compound & space group & system & functional & remark & volume [Å³ per atom] & measured \\
\hline
Y8Fe5C12 & C2/m & - & PBE & - & 14.3 & - \\
ordered WTiSe₀.₅S₀.₅Te₃ & Pm & - & LDA & - & 23.7 & - \\
Eu5Cl2Br8 & P4/n & - & PBE+U & - & 31.6 & - \\
CuFeCr4S8 & F-43m & - & PBE & not the ground state & 17.4 & volume = 17.36 Å³/atom (diffraction) \\
W$_{3}$Mo$_{5}$N$_{8}$ & No. 8 & +3% biaxial strain in the (001) plane & PET-OMat-S (machine-learned potential) & - & 10.6 & - \\
ZnS & No. 186 & - & PBEsol & - & 19.2 & ZnS (8-layer polytype, P63mc): volume = 19.71 Å³/atom (diffraction) \\
NaCl-type InTe & - & - & PET-MAD-S 1.6 (machine-learned potential) & - & 30.3 & volume = 29.22 Å³/atom (diffraction) \\
CdZn$_{2}$S$_{2}$Se & No. 119 & -1% uniaxial strain along [100] & PBEsol & - & 22.0 & - \\
NaLiSc$_{2}$S$_{4}$ & No. 123 & - & AM05 & - & 17.9 & - \\
Ge$_{3}$SiO$_{8}$ & No. 25 & - & PBE & - & 9.3 & - \\
PbSn4SeTe4 & I4mm & - & PBE & - & 32.7 & - \\
TaWSSe$_{3}$ & No. 6 & +3% uniaxial strain along [100] & PBE+D3(BJ) & - & 20.4 & - \\
RhNi$_{2}$Au$_{2}$B$_{2}$ & No. 55 & - & PBE & - & 12.4 & - \\
Hf$_{2}$PtNiGe$_{2}$ & No. 115 & +2% biaxial strain in the (001) plane & PBE & - & 18.6 & - \\
BC8 C & - & - & SevenNet-l3i5 (machine-learned potential) & - & 5.6 & C (Fd-3m): volume = 5.67 Å³/atom (diffraction) \\
PrNiAs & No. 194 & - & PBE & - & 20.2 & - \\
SrAl$_{2}$SnO$_{6}$ & No. 121 & - & r2SCAN & - & 10.3 & - \\
hexagonal Mg$_{2}$Ni & - & - & PET-OMAD-S (machine-learned potential) & - & 16.6 & volume = 17.25 Å³/atom (diffraction) \\
anti-CdCl2-type Cs$_{2}$O & No. 166 & - & PBEsol & - & 33.7 & volume = 33.10 Å³/atom (diffraction) \\
SbNbTe$_{4}$ & No. 187 & - & PBE+D3(BJ) & - & 27.7 & - \\
Ge$_{8}$Si$_{7}$C & No. 8 & at 6 GPa & MS2 & - & 18.8 & - \\
Al$_{4}$C$_{2}$Sn & No. 160 & - & rev-vdW-DF2 & - & 15.7 & - \\
Ge$_{3}$Si & No. 156 & +1.2% biaxial strain in the (0001) plane & PBEsol & - & 22.6 & - \\
Sr$_{2}$N & No. 166 & +1% uniaxial strain along [0001] & PBEsol & - & 28.9 & - \\
LaYFe$_{2}$O$_{6}$ & No. 123 & - & PBE & - & 11.2 & - \\
CoAg$_{3}$ & No. 187 & - & PBE & - & 16.2 & - \\
In$_{2}$Al$_{2}$N$_{3}$Sb & No. 156 & - & LDA & - & 16.0 & - \\
In$_{2}$PAs & No. 156 & - & PBEsol+D3(BJ) & - & 26.0 & - \\
SrCaGe & Pnma & - & PBE & - & 31.0 & volume = 30.77 Å³/atom (diffraction) \\
RbScRu$_{2}$O$_{6}$ & No. 121 & - & WC & - & 11.5 & - \\
InGaN2 & P3m1 & - & PBE & - & 13.8 & - \\
CoPt$_{2}$PdSi$_{4}$ & No. 6 & +2% biaxial strain in the (100) plane & PET-OMat-S (machine-learned potential) & - & 14.7 & - \\